With r²SCANh, we obtain for Pb₁₆MnTi₁₅O₄₈ (#225) a formation energy of -2.47 eV per atom. With hybrid DFT (HSE06), we obtain for Sm2C2Te (C2/m) a formation energy of -0.87 eV per atom. With DFT (r2SCAN), we obtain for AgCu2PS4 (Pmn21) a formation energy of -0.34 eV per atom. With r²SCANh, we obtain for LaBi7Si8O28 (C2) a formation energy of -2.39 eV per atom. With DFT (r2SCAN), we obtain for Ti3Ge2 (P4/mbm) a formation energy of -0.70 eV per atom. Calculations on Cu₉Au₅ (#12) with DFT (r2SCAN) yield a formation energy of -0.04 eV per atom. Calculations on YNi₃ZnAl (#10) with DFT (r2SCAN) yield a formation energy of -0.49 eV per atom. With r²SCAN+rVV10, we obtain for Cr3Si-type Nb₃Al a formation energy of -0.22 eV per atom. In experiments on it, the formation enthalpy is -0.2 eV/atom (powder, 298 K, Knudsen effusion vapour pressure). Calculations on inverse Heusler Fe₂NiGa with DFT (r2SCAN) yield a formation energy of -0.18 eV per atom. Calculations on α-MgCl₂ (spin polarization neglected) with DFT (r2SCAN) yield a formation energy of -2.16 eV per atom. When MgCl2 (R-3m) is measured, the formation enthalpy is -2.217 eV/atom (298 K, reviewed thermochemical data). With DFT (PBEsol), we obtain for ZrGeSb (#129) a formation energy of -0.68 eV per atom. With DFT (r2SCAN), we obtain for MgZrN₂ (#166) a formation energy of -1.60 eV per atom.